HSE06@PBE gives a two-dimensional crystal of NbMo2ReS8 in Pm (2-layer) a calculated band gap of 1.16 eV. PET-OMAD-S (machine-learned potential) predicts that a neutral Ge-on-Si antisite (Ge_Si) (next to 2 C) in Si4C3Ge in Pmm2 (relative to the pure elements, supercell of 32 atoms) (remark: doubtful) has a ΔEf of 0.63 eV. MACE-MPA-0 (machine-learned potential) gives a two-dimensional crystal of SnHfO3 in R-3 (1 layer thick) (remark: doubtful: it includes the strain energy of another functional's geometry) a formation enthalpy of -2.71 eV atom⁻¹. PET-OMat-S (machine-learned potential) gives Ca3SSe2 in P-6m2 a formation enthalpy of -1.99 eV atom⁻¹. PBE0@PBE predicts that the neutral O vacancy (V_O) (site 4 of 5) in Y2GeSiO7 in Cm (supercell size: 33 atoms) has a calculated max. energy gap near EF of 5.737 eV and a calculated electronic gap between occupied and empty levels of 5.737 eV. PBE predicts that ordered GaAs0.8Sb0.2 in Cm has a formation enthalpy of -0.30 eV atom⁻¹. r2SCAN+D3(BJ)-ATM gives a two-dimensional crystal of Hf2ZrSe6 in R-3 (1 layer thick) an IP of 5.93 eV. r²SCAN predicts that ordered Ta0.375Nb0.625 in Pmmm has a calculated band gap of 0.00 eV. PBEsol predicts that zinc-blende Si0.5Ge0.5 in F-43m has a volume of 21.2 A^3/atom. MACE-MPA-0 (machine-learned potential) predicts that LaPd2Zn in P63/mmc has a formation enthalpy of -0.77 eV atom⁻¹. PBEsol gives TiVGe2Si2 (100) in C2 (6.2 Å thick film) a work function Φ of 4.32 eV. r²SCAN gives the neutral Hg vacancy (V_Hg) (site 1 of 3) in Cd3Hg3S2Se4 in P3m1 (relative to the pure elements, supercell of 36 atoms) a ΔEf of 2.71 eV. PBE predicts that Ta6CN5 in Amm2 has a formation enthalpy of -1.05 eV atom⁻¹. Experiment gives Sb2Se3 (Pnma) a volume of 26.92 Å³/atom (diffraction). LDA gives rhombohedral Sb2Se3 in R-3m a volume of 25.6 A^3/atom. PBE gives MnCdPI in P3m1 a lattice constant a of 3.904 Å, a cell length c of 7.183 Å, a theoretical density of 5.697 g/cc, an average nearest-neighbor distance ⟨dNN⟩ of 2.679 Å and a shortest interatomic distance d_min of 2.425 Å. MACE-MPA-0+D3(BJ) (machine-learned potential) predicts that In2Ga2Se3Te in P3m1 has a modulus of rigidity (Hill average) of 15.67 GPa, a Hill Young's modulus EH of 39.92 GPa, an elastic stiffness c11 of 64.23 GPa, an elastic stiffness c12 of 22.00 GPa, an elastic stiffness c13 of 12.38 GPa and an elastic stiffness c33 of 48.10 GPa. PBEsol predicts that the (110) surface of LiGe2N3 in Cmc21 (14.3 Å film) has an E_surf of 1.45 J m⁻². PBE predicts that neutral interstitial F (F_i) in Sn5Si7 in P3m1 (supercell size: 36 atoms) has a largest host-atom relaxation distance of 1.148 Å. Experimentally, Co (β (HCP), P63/mmc) has a mean surface energy of 2.1 J/m². PBEsol predicts that α-Co (10-10) (6.5 Å thick film) (remark: doubtful: it includes the strain energy of another functional's geometry) has an E_surf of 3.41 J m⁻². MACE-MPA-0 (machine-learned potential) predicts that K3B2TaNb2O12 in Amm2 has a volume of 13.7 A^3/atom. r2SCAN+D3(BJ) predicts that monoclinic CuF2 (010) (9.3 Å thick film) (remark: doubtful: it includes the strain energy of another functional's geometry) has an E_surf of 0.77 J m⁻². LAK gives a neutral O vacancy (site 4 of 4) in CaPbTi2O6 in Pmm2 (30-atom cell, from the pure elements) (remark: doubtful: it includes the strain energy of another functional's geometry) a ΔEf of 5.48 eV. r2SCAN+D3(BJ) gives the neutral Ti vacancy (V_Ti) in ZrTi2N3 in I4/mmm (relative to the pure elements, supercell of 30 atoms) a ΔEf of 2.73 eV. PET-OMat-S (machine-learned potential) gives Al3As2Sb in I-4m2 a bulk elastic modulus of 60 GPa. PBEsol gives the neutral Si vacancy (V_Si) (site 6 of 6) in Ge3Si3C in Cm (supercell size: 28 atoms) a DOS near EF (about ±0.4 eV) of 0.201 states/eV per atom. PBEsol predicts that Ge substituting for P in Ca3PCl3 in Pm-3m (1 in 4) has a calculated max. energy gap near EF of 1.259 eV and a calculated electronic gap between occupied and empty levels of 0.000 eV. PBE gives ZrCuSiAs (100) in P4/nmm (3.7 Å thick film) an E_surf of 1.38 J m⁻². PBE gives berlinite AlPO4 in P3121 an effective mass of electrons of 0.52 m_0. SevenNet-l3i5 (machine-learned potential) predicts that C replacing N (C_N) (next to 4 Al and 2 Sc) in ordered Sc0.6Al0.4N in C2/m (substitution level 1/15) has a substitution energy of 3.40 eV. In experiments on HfC (Fm-3m), the work function is 3.4 eV. WC predicts that rock-salt HfC (001) in Fm-3m (11.6 Å thick film) has a work function Φ of 4.27 eV. PBE gives AgInTe2 (110) in I-42d (7.0 Å thick film) an EA of 4.13 eV. PET-MAD-S 1.6 (machine-learned potential) predicts that Mg2SiGeN4 in Pc has a formation enthalpy of -1.08 eV atom⁻¹.